Simulation summary

PBEsol run on NaScS2 (R-3m), under uniaxial strain of +3% in the [11-20] direction finished: calculated direct gap Eg,dir = 2.216 eV
TM run on MgP2 (Cmce) finished: calculated direct gap Eg,dir = 0.897 eV
r2SCAN+D3(BJ) run on C18H10Cl2O2S2 (P-1), at 2 GPa finished: calculated direct gap Eg,dir = 1.340 eV [measured: C18H10Cl2O2S2 (P-1) at ambient pressure: optical gap 2.08 eV (295 K, optical spectroscopy)]
PBEsol run on Ti2RuNiBi2 (I-42d) finished: calculated direct gap Eg,dir = 0.584 eV
LDA run on Sn3SiS4Se4 (P2/m) finished: calculated direct gap Eg,dir = 0.899 eV
DSH run on rhombohedral BiAlO3 (R3c), under uniaxial strain of +1.2% in the [11-20] direction finished: calculated direct gap Eg,dir = 4.886 eV
rev-vdW-DF2 run on HP1-SiS2, under uniaxial strain of -1.2% in the [001] direction finished: calculated direct gap Eg,dir = 3.072 eV
HSE06 run on Ag2SnSe3 (Cmc21), -3% biaxial strain in the (001) plane finished: calculated direct gap Eg,dir = 0.638 eV
MN15 run on C28H18N2O2 (P21/c), at 4.5 GPa finished: calculated direct gap Eg,dir = 2.142 eV [measured: C28H18N2O2 (P21/c): optical gap 1.7 eV (film, UV-vis absorption edge)]
HSE06 run on Ga2InPAs2 (P3m1), under biaxial strain of -1.5% in the (0001) plane finished: calculated direct gap Eg,dir = 1.059 eV, E_strained − E_unstrained = 5.123 meV per atom, mean in-plane stress σ∥ (positive = tensile) = -2.225 GPa
HSE06+D3 run on AgGaP2Se6 (P-31c), +1% biaxial strain in the (0001) plane finished: calculated direct gap Eg,dir = 1.521 eV [measured: unstrained AgGaP2Se6 (α, orthorhombic, Pbca): band gap 2.6 eV]
M05 run on 15R-ZnS (R3m), +2.25% shear strain between [1-100] and [11-20] finished: calculated direct gap Eg,dir = 4.318 eV [measured: unstrained ZnS (sphalerite, F-43m): band gap 3.6 eV]
PBEsol run on CaMgSn2O6 (Pmn21) finished: calculated direct gap Eg,dir = 2.382 eV
HSE06+D3 run on Xe (P63/mmc), under 6 GPa pressure finished: calculated direct gap Eg,dir = 7.837 eV, directional harmonic mean hole mass ⟨1/mh*⟩⁻¹ = 0.806 mₑ [measured: Xe (fcc, Fm-3m) at ambient pressure: band gap 9.3 eV]
mBJ run on Ba2SrTa2O8 (R-3m), in the unit cell of Ba2SrV2O8 finished: calculated direct gap Eg,dir = 6.548 eV
r2SCANh run on Pb3MgSe4 (R-3m) finished: calculated direct gap Eg,dir = 1.176 eV
rev-vdW-DF2 run on ordered W0.5Mo0.5S2 (P-6m2) finished: calculated direct gap Eg,dir = 1.512 eV [measured: W0.5Mo0.5S2 (alloy, 2H, P63/mmc): smallest direct gap 1.94 eV (80 K, reflectance spectroscopy)]
LDA run on CaCdOS (P63mc), under uniaxial strain of +1% in the [0001] direction finished: calculated direct gap Eg,dir = 1.673 eV
DD-RSH-CAM run on Ba2BiTaO6 (R-3), under 4 GPa pressure finished: calculated direct gap Eg,dir = 4.120 eV, optical transition energy (median) = 8.917 eV [measured: Ba2BiTaO6 (R-3): band gap 3.2 eV (film, 40 nm, optical absorption)]
BEEF-vdW run on Hf2TiSe6 (C2/m), under uniaxial strain of +0.5% in the [010] direction (remark: doubtful: the gap is so narrow that the bands may be crossed or inverted) finished: calculated direct gap Eg,dir = 0.074 eV
HSE06 run on Ag4Bi3SbO4S4 (I4mm) finished: calculated direct gap Eg,dir = 1.702 eV
optB88-vdW run on SiC (P3m1) finished: calculated direct gap Eg,dir = 3.027 eV [measured: SiC (3C, F-43m): smallest direct gap 6.0 eV (298 K)]
WC run on Mg2Sb2O7 (C2/m) finished: calculated direct gap Eg,dir = 2.392 eV
HSE06 run on SrMg5P4 (P-3m1), strained +2.25% in shear between [11-20] and [0001] finished: calculated direct gap Eg,dir = 2.646 eV, E_strained − E_unstrained = 1.235 meV per atom, σ_shear = 0.829 GPa